First-principles data

[DFT (r2SCAN)] Ca2AuZn3Al4 [P-4m2]: volume = 19.4 Å³ per atom
[DFT (r2SCAN)] Gd(TeO₃)F [No. 11]: volume = 18.4 Å³ per atom
[DFT (r2SCAN)] VCu₅Zn₄ [No. 123]: volume = 12.6 Å³ per atom
[DFT (r2SCAN)] Ti6NiGa2 [P-62m]: volume = 16.0 Å³ per atom
[r2SCAN+rVV10] SbAs₃ [No. 160]: volume = 23.9 Å³ per atom
[DFT (r2SCAN)] Mg3Au2Zn2P4 [P-3m1]: volume = 18.1 Å³ per atom
[DFT (r2SCAN)] In₂₄Sn₅ [No. 217]: volume = 26.9 Å³ per atom
[DFT (r2SCAN)] TlNO₃-II: volume = 15.1 Å³ per atom [experiment: TlNO3 (Pnma): volume = 15.61 Å³/atom (300 K, diffraction)]
[DFT (r2SCAN)] ZnSc₆S₅ [No. 12]: volume = 18.1 Å³ per atom
[DFT (r2SCAN)] Nb₁₂Ga₃Ge [No. 47]: volume = 17.1 Å³ per atom
[DFT (r2SCAN)] Ni₃Cu [No. 62]: volume = 10.7 Å³ per atom
[r2SCAN+U] YCoB₅O₁₀ [No. 14]: volume = 8.9 Å³ per atom [experiment: volume = 8.93 Å³/atom (diffraction)]
[DFT (r2SCAN)] CaB₁₂C₂ [No. 74]: volume = 7.5 Å³ per atom
[DFT (r2SCAN)] Zr₃V₄Fe₂ [No. 2]: volume = 16.0 Å³ per atom
[DFT (r2SCAN)] Ni₃Rh₂ [No. 139]: volume = 12.1 Å³ per atom
[r2SCAN+rVV10] Ba4IrSe [C2/m]: volume = 46.7 Å³ per atom